We ran DFT (PBEsol) on CuZr4Hf in P4/mmm, no. 123 and found that its density of states N(E) averaged over approximately EF ± 0.2 eV is 1.107 states/eV per atom, its shear modulus (VRH average) is 37.75 GPa, its Hill-averaged Young's modulus is 101.3 GPa, its elastic tensor component C11 is 161.8 GPa, its elastic tensor component C12 is 56.71 GPa and its elastic tensor component C13 is 97.21 GPa. When calcium zirconate (CaZrO3) in R3c, no. 161 is calculated with DFT-LDA, the effective mass of electrons is 1.99 m_0. When Ni7Mn in Fm-3m, no. 225 is calculated with HSE06 hybrid DFT (remark: doubtful: the run may have ended in a false, metastable or unconverged electronic or spin state), the shear modulus (VRH average) is 12.30 GPa, the Hill-averaged Young's modulus is 35.99 GPa and the elastic tensor component C44 is 4.96 GPa. We ran MS2 on IrRu3 in Pmm2, no. 25 and found that its formation energy is 0.0 eV/atom. When SrSnSO6 in P312 is calculated with DFT (PBEsol), the elastic tensor component C33 is 128.1 GPa, the elastic tensor component C44 is 42.47 GPa, the Poisson's ratio (Hill) is 0.301, the polycrystalline P-wave velocity is 6.107 km/s, the transverse elastic wave velocity in the polycrystal is 3.261 km/s and the Debye temperature ΘD from the average sound velocity is 463.9 K. We ran MACE-MPA-0 (machine-learned potential) on AlB2-type chromium diboride in P6/mmm, no. 191 (+2.25% shear strain between [1-100] and [11-20]) and found that its frequency of the lowest Γ-point optical mode (negative values denote imaginary frequencies) is 373.7 1/cm. When Sr3BPO3 in P6_3/mmc, no. 194 is calculated with SevenNet-0 (machine-learned potential), the formation energy is -2.3 eV/atom. When AgAuAl2S4 in I-4 is calculated with DD-r2SCANH, the computed band gap Eg is 2.9 eV. When HfSe in P63/mmc is calculated with HSE06 hybrid DFT, the cell volume per atom is 19 Å³ per atom. When MgTe in F-43m (-3% biaxial strain in the (111) plane, other dimensions held) is calculated with DFT (PBEsol), the energy relative to the unstrained structure is 16.58 meV per atom and the mean in-plane stress σ∥ (positive = tensile) is -2.810 GPa. When B2 GaCo in Pm-3m, no. 221 (at 6 GPa) is calculated with DFT-LDA, the cell volume per atom is 11 Å³ per atom. Measurements on GaCo (Pm-3m) at ambient pressure find a volume of 11.98 Å³/atom (diffraction). When Zr2S in P6_3/mmc, no. 194 is calculated with DFT (PBEsol) (remark: without LO-TO splitting), the highest Γ-point phonon frequency is 330 1/cm. When ZnMgCdSSe2 in Cc, no. 9 (-0.75% uniaxial strain along [010]) is calculated with LDA+U, the computed band gap Eg is 1.5 eV. When Al2Ga2PSb2As in C2, no. 5 is calculated with DFT (PBEsol), the bulk modulus B is 64 GPa. When BaSeSO6 in R3, no. 146 (+1.6% biaxial strain in the (0001) plane) is calculated with rVV10 (remark: without LO-TO splitting), the highest Γ-point phonon frequency is 1165 1/cm. We ran DFT (PBEsol) on In2Ag in P4/mmm, no. 123 and found that its density of states N(E) averaged over approximately EF ± 0.2 eV is 0.326 states/eV per atom, its Drude plasma energy ħω_p averaged over directions is 7.354 eV, its intraband plasma frequency ωp (E ∥ ab) is 7.631 eV, its ħω_p,c is 6.766 eV, its directionally averaged resistivity–mean free path product is 11.44 10⁻¹⁶ Ω m² and its product of resistivity and electron mean free path in the ab plane is 11.00 10⁻¹⁶ Ω m². We ran HSE06 hybrid DFT on MoO2 in Fm-3m and found that its net spin moment is 0.7 Bohr magnetons per atom. We ran MACE-MPA-0 (machine-learned potential) on PtCdAg2 in P4mm (remark: without LO-TO splitting) and found that its highest Γ-point phonon frequency is 149 1/cm. We ran HSE06 hybrid DFT on ZnMg6O7 in I4/mmm, no. 139 (+1.6% biaxial strain in the (110) plane) and found that its computed lowest direct band-gap energy E_dir is 5.309 eV. We ran SOGGA on SnZnZrAg in Pmmm, no. 47 and found that its cell volume per atom is 18 Å³ per atom. We ran DFT (PBEsol) on ordered Ge0.375Si0.625C in P3m1, no. 156 and found that its frequency of the lowest Γ-point optical mode (negative values denote imaginary frequencies) is 85.08 1/cm, its relative permittivity εr (electronic contribution, averaged over directions) is 7.469, its κl,avg (300 K) is 182.1 W/(m K), its κ_lat ⊥ c at 300 K is 225.5 W/(m K), its mean phonon thermal conductivity κph at 300 K, excluding phonon-isotope scattering is 254.9 W/(m K) and its directionally averaged long-wavelength refractive index is 2.733. We ran Tersoff (force field) on ordered Si0.5Ge0.5 in R-3m, no. 166 and found that its frequency of the lowest Γ-point optical mode (negative values denote imaginary frequencies) is 84.60 1/cm. When CaSn2O5 in C2/c is calculated with r2SCAN+D3(BJ)-ATM, the formation energy is -2.2 eV/atom. We ran r2SCAN+rVV10 on barium carbonate (BaCO3) in R3m, no. 160 (+0.5% biaxial strain in the (0001) plane) (remark: doubtful: it relaxed to a cell whose proportions differ from the given one's by over 8%) and found that its energy relative to the unstrained structure is 0.226 meV per atom and its mean in-plane stress σ∥ (positive = tensile) is 0.472 GPa.